GW (G0W0@PBE) gives GaAlO3 in R3c ((0001)-plane biaxial strain: -3%) a theoretical lowest direct bandgap of 6.285 eV. Measurements on GaAlO3 (alloy, R-3c) find a band gap of 6.45 eV (film, XPS energy-loss onset).

vdW-DF-cx gives Ru4SiGe3 in R3 (remark: doubtful: the gap is so narrow that the bands may be crossed or inverted) a theoretical lowest direct bandgap of 0.250 eV.

HSE gives BaS in P63/mmc (initialized in the wurtzite phase) a theoretical lowest direct bandgap of 3.520 eV. Experiment gives BaS (NaCl structure, Fm-3m) a smallest direct gap of 3.94 eV (2 K, at X).

HSEsol gives CsNa2CuSe2 in P4mm (in the CsNa2CuTe2 lattice) a theoretical lowest direct bandgap of 1.390 eV.

HSE predicts that Mg3Zn5O8 in P3m1 (P3m1 atomic arrangement with 38% mixed pairs) has a theoretical lowest direct bandgap of 3.162 eV.

HSE06@PBE gives alpha-cristobalite GeO2 in P41212 a theoretical lowest direct bandgap of 5.303 eV. Experiment gives GeO2 (rutile, P42/mnm) a band gap of 4.6 eV (single crystal, spectroscopic ellipsometry).

GGA-PBEsol gives hexagonal La2O3 in P-3m1 ((0001)-plane biaxial strain: +0.75%) a theoretical lowest direct bandgap of 3.876 eV. In experiments on La2O3 (C-form, Ia-3), the optical gap is 5.6 eV (film, onset of strong absorption, UV absorption edge).

r2SCAN+D3(BJ)-ATM predicts that NaLiI6O16 in P-4 (biaxially strained by +1.6% in the (100) plane, cell otherwise fixed) has a theoretical lowest direct bandgap of 3.503 eV.

HSE03 gives Pb2ZrTiO6 in Pmm2 ((001)-plane biaxial strain: +1%) a theoretical lowest direct bandgap of 3.388 eV.

GGA-PBE gives zircon-type BNbO4 a theoretical lowest direct bandgap of 2.804 eV.

revPBE gives SiZrO4 in P-4m2 (P = 3 GPa) a theoretical lowest direct bandgap of 2.399 eV.

HSE predicts that Zr2Br3Cl5 in P1 (-1% biaxial strain in the (001) plane) has a theoretical lowest direct bandgap of 4.230 eV.

GGA-PBEsol gives Zn5HgSe6 in P3m1 a theoretical lowest direct bandgap of 0.356 eV.

GGA-PBE gives Y2Ge2O7 in C2/m (in the Y2Si2O7 lattice) a theoretical lowest direct bandgap of 4.428 eV.

HSE06@PBE predicts that HfPtSi in F-43m (under uniaxial strain of +3% in the [001] direction) has a theoretical lowest direct bandgap of 2.595 eV.

GGA-PBE gives a freestanding sheet of SnCdS2 (in the SnCdSe2 lattice) a theoretical lowest direct bandgap of 1.783 eV.

GW (G0W0@PBE) gives alpha-PbO2-type TiO2 a theoretical lowest direct bandgap of 4.188 eV. As measured, TiO2 (anatase, I41/amd) has a smallest direct gap of 3.5 eV.

GLLB-SC predicts that SnZnS2 in P-6m2 (P = 1.5 GPa) has a theoretical lowest direct bandgap of 0.848 eV.

HSE gives SnSiO4 in Pmma a theoretical lowest direct bandgap of 3.977 eV.

PBEsol+U predicts that BaCaTi2O6 in P4/mmm has a theoretical lowest direct bandgap of 2.375 eV.

GGA-PBE predicts that Y2GeSnO7 in Cm (-2.25% biaxial strain in the (010) plane, other dimensions held) has a theoretical lowest direct bandgap of 3.553 eV.

SCAN predicts that Be2Cd2SeTe3 in R3m has a theoretical lowest direct bandgap of 1.218 eV.

PBE+D3(BJ) predicts that Zn2SSe in P3m1 ((0001)-plane biaxial strain: +0.5%) has a theoretical lowest direct bandgap of 1.670 eV.

HSE06@PBE predicts that SnGe2O6 in C222 has a theoretical lowest direct bandgap of 4.558 eV.